Simulation summary

Compound, Symmetry, Theory, Result, observed
dilithium carbonate (Li2CO3), #11, DFT-PBEsol, density ρ 2.012 g/cm^3; mean distance to the closest neighbouring atom 1.491 Å; lattice parameter a 3.175 Å; b lattice parameter 8.827 Å; lattice constant c 4.463 Å; β (conventional cell) 102.9 °, "Li2CO3 (monoclinic, C2/c): density 2.11 g/cm³"
Al4B2P5N, P1, DFT-PBE, density ρ 2.641 g/cm^3; mean distance to the closest neighbouring atom 1.945 Å; lattice parameter a 5.779 Å; b lattice parameter 6.072 Å; lattice constant c 6.139 Å; average nearest-neighbor distance for aluminum atoms 2.057 Å, -
HfZr2Si3N8, P1, DFT-PBEsol, density ρ 5.695 g/cm^3; mean distance to the closest neighbouring atom 1.806 Å; lattice parameter a 5.733 Å; b lattice parameter 5.750 Å; lattice constant c 5.755 Å; average distance between Hf and its 4 nearest neighbours 2.088 Å, -
LaGe2NbO8, I-4m2, DFT (r2SCAN), density ρ 5.487 g/cm^3; mean distance to the closest neighbouring atom 1.842 Å; lattice parameter a 6.996 Å; lattice constant c 6.246 Å; average distance between Ge and its 4 nearest neighbours 1.763 Å, -
CaBaZr2O6, Amm2, DFT (r2SCAN), density ρ 5.290 g/cm^3; mean distance to the closest neighbouring atom 2.157 Å; lattice parameter a 4.143 Å; b lattice parameter 8.188 Å; lattice constant c 8.437 Å; average distance between Zr and its 6 nearest neighbours 2.105 Å, -
MgZnO2, P4/mmm, DFT-PBE, density ρ 5.096 g/cm^3; mean distance to the closest neighbouring atom 2.145 Å; average distance between Mg and its 6 nearest neighbours 2.148 Å; average distance between Zn and its 6 nearest neighbours 2.148 Å, -
Nb3InN4, #221, DFT-PBEsol, density ρ 8.433 g/cm^3; mean distance to the closest neighbouring atom 2.228 Å; lattice parameter a 4.457 Å; average distance between In and its 6 nearest neighbours 2.228 Å; average distance between Nb and its 6 nearest neighbours 2.228 Å, -
Cu12Sn2SiGe, Fmm2, DFT-PBE, density ρ 8.397 g/cm^3; mean distance to the closest neighbouring atom 2.587 Å; lattice parameter a 8.488 Å; b lattice parameter 11.06 Å; lattice constant c 9.278 Å; average distance between Ge and its 12 nearest neighbours 2.668 Å, -
Ca2Mg4As3N, #8, DFT-PBE, density ρ 3.221 g/cm^3; mean distance to the closest neighbouring atom 2.483 Å; lattice parameter a 15.60 Å; b lattice parameter 4.235 Å; lattice constant c 7.167 Å; β (conventional cell) 115.0 °, -
HfZr2TiO8, P-1, DFT-PBEsol, density ρ 6.173 g/cm^3; mean distance to the closest neighbouring atom 2.011 Å; lattice parameter a 4.792 Å; b lattice parameter 5.715 Å; lattice constant c 5.717 Å; average distance between Ti and its 6 nearest neighbours 1.981 Å, -
ordered Cd0.2Hg0.4Zn0.4Te, #44, DFT (r2SCAN), density ρ 6.552 g/cm^3; mean distance to the closest neighbouring atom 2.717 Å; lattice parameter a 4.506 Å; b lattice parameter 22.68 Å; lattice constant c 6.362 Å; average distance between Cd and its 4 nearest neighbours 2.821 Å, -
CdSeO4, Cmcm, DFT-PBE, density ρ 4.669 g/cm^3; mean distance to the closest neighbouring atom 1.771 Å; lattice parameter a 5.697 Å; b lattice parameter 8.669 Å; lattice constant c 7.356 Å; average distance between Cd and its 6 nearest neighbours 2.333 Å, -
HfSeS, #10, PBE+D3(BJ), density ρ 6.951 g/cm^3; mean distance to the closest neighbouring atom 2.584 Å; average distance between S and its 3 nearest neighbours 2.547 Å; average distance between Se and its 3 nearest neighbours 2.664 Å, -
TlInGeCl3I3, R3m, DFT-PBE, density ρ 4.395 g/cm^3; mean distance to the closest neighbouring atom 2.700 Å; lattice parameter a 7.866 Å; average distance between Tl and its 12 nearest neighbours 3.869 Å; average distance between In and its 12 nearest neighbours 3.926 Å, -
Ti4N4SO, #8, DFT-PBEsol, density ρ 2.956 g/cm^3; mean distance to the closest neighbouring atom 1.907 Å; lattice parameter a 5.883 Å; b lattice parameter 10.57 Å; lattice constant c 5.339 Å; β (conventional cell) 91.19 °, -
Ba6Sr6Pb4SO3, #42, DFT-PBE, density ρ 5.578 g/cm^3; mean distance to the closest neighbouring atom 2.886 Å; lattice parameter a 10.97 Å; b lattice parameter 11.15 Å; lattice constant c 21.98 Å; average distance between O and its 6 nearest neighbours 2.705 Å, -
SnPbZrTiO6, #25, DFT-PBE, density ρ 6.471 g/cm^3; mean distance to the closest neighbouring atom 2.024 Å; lattice parameter a 5.610 Å; b lattice parameter 5.621 Å; lattice constant c 4.565 Å; average distance between Pb and its 4 nearest neighbours 2.538 Å, -
In2Ga2Sb3P, R3m, DFT-PBE, density ρ 5.142 g/cm^3; mean distance to the closest neighbouring atom 2.665 Å; lattice parameter a 4.429 Å; lattice constant c 43.64 Å; average distance between P and its 4 nearest neighbours 2.616 Å; average distance between Sb and its 4 nearest neighbours 2.758 Å, -
SrHfNb2O8, #8, DFT-PBEsol, density ρ 6.038 g/cm^3; mean distance to the closest neighbouring atom 1.959 Å; lattice parameter a 14.97 Å; b lattice parameter 3.840 Å; lattice constant c 5.558 Å; β (conventional cell) 93.42 °, -
ordered AgBr0.5Cl0.5, #115, DFT (r2SCAN), density ρ 4.809 g/cm^3; mean distance to the closest neighbouring atom 2.623 Å; average distance between Br and its 4 nearest neighbours 2.701 Å; average distance between Cl and its 4 nearest neighbours 2.598 Å, -
LiSr3AsO6, R-3c, DFT-PBEsol, density ρ 5.139 g/cm^3; mean distance to the closest neighbouring atom 2.072 Å; lattice parameter a 9.507 Å; lattice constant c 10.92 Å; average distance between As and its 6 nearest neighbours 1.878 Å, -
YInAl10N12, P-1, DFT-PBE, density ρ 4.686 g/cm^3; mean distance to the closest neighbouring atom 2.008 Å; lattice parameter a 5.952 Å; b lattice parameter 6.698 Å; lattice constant c 6.709 Å; average distance between Y and its 6 nearest neighbours 2.259 Å, -
ordered Mg0.25Hg0.75S, #156, DFT-PBEsol, density ρ 6.349 g/cm^3; mean distance to the closest neighbouring atom 2.509 Å; lattice parameter a 4.129 Å; lattice constant c 13.37 Å; average nearest-neighbor distance for sulfur atoms 2.502 Å, -
CsSnI3, Pnma, DFT-PBE, density ρ 4.440 g/cm^3; mean distance to the closest neighbouring atom 3.313 Å; lattice parameter a 10.88 Å; b lattice parameter 4.819 Å; lattice constant c 18.05 Å; average distance between Sn and its 6 nearest neighbours 3.244 Å, "a = 10.35, b = 4.763, c = 17.684 Å (300 K, X-ray diffraction, on the paper's own axes)"
ordered CoNiAl1.5In0.5, #107, DFT-PBEsol, density ρ 7.239 g/cm^3; mean distance to the closest neighbouring atom 2.480 Å; lattice parameter a 4.012 Å; lattice constant c 12.29 Å; average distance between In and its 8 nearest neighbours 2.597 Å; average distance between Al and its 8 nearest neighbours 2.505 Å, -
Sc2Ge2SeS4, #156, rev-vdW-DF2, density ρ 3.864 g/cm^3; mean distance to the closest neighbouring atom 2.629 Å; lattice parameter a 3.784 Å; lattice constant c 15.33 Å; average distance between Se and its 3 nearest neighbours 2.595 Å; average distance between S and its 3 nearest neighbours 2.650 Å, -
stannic oxide (SnO2), #180, DFT-PBE, density ρ 3.583 g/cm^3; mean distance to the closest neighbouring atom 1.951 Å; lattice parameter a 6.033 Å; lattice constant c 6.648 Å; average distance between Sn and its 4 nearest neighbours 1.951 Å, "SnO2 (cassiterite, P42/mnm): density 6.99 g/cm³ (pure material)"
LaYCo4Au4As4, #6, DFT-PBEsol, density ρ 10.99 g/cm^3; mean distance to the closest neighbouring atom 2.496 Å; lattice parameter a 7.498 Å; b lattice parameter 3.755 Å; lattice constant c 8.371 Å; β (conventional cell) 96.02 °, -
cubic K2SnCl6, Fm-3m, DFT-PBEsol, density ρ 2.766 g/cm^3; mean distance to the closest neighbouring atom 2.679 Å; lattice parameter a 9.945 Å; average distance between K and its 12 nearest neighbours 3.516 Å, "density 2.71 g/cm³ (cubic), a = 9.96 Å (K2PtCl6 type)"
Sc5AlN6, P31m, DFT-PBEsol, density ρ 3.668 g/cm^3; mean distance to the closest neighbouring atom 2.051 Å; lattice parameter a 6.280 Å; lattice constant c 4.450 Å; average distance between Al and its 4 nearest neighbours 1.990 Å; average distance between Sc and its 4 nearest neighbours 2.141 Å, -
InGaScAlO6, #8, DFT-PBE, density ρ 4.936 g/cm^3; mean distance to the closest neighbouring atom 1.923 Å; lattice parameter a 12.34 Å; b lattice parameter 3.145 Å; lattice constant c 6.354 Å; β (conventional cell) 105.9 °, -
ordered Mg0.5Zn2.5Al2N4, #5, DFT (r2SCAN), density ρ 4.185 g/cm^3; mean distance to the closest neighbouring atom 1.914 Å; lattice parameter a 13.09 Å; b lattice parameter 6.466 Å; lattice constant c 5.393 Å; β (conventional cell) 96.82 °, -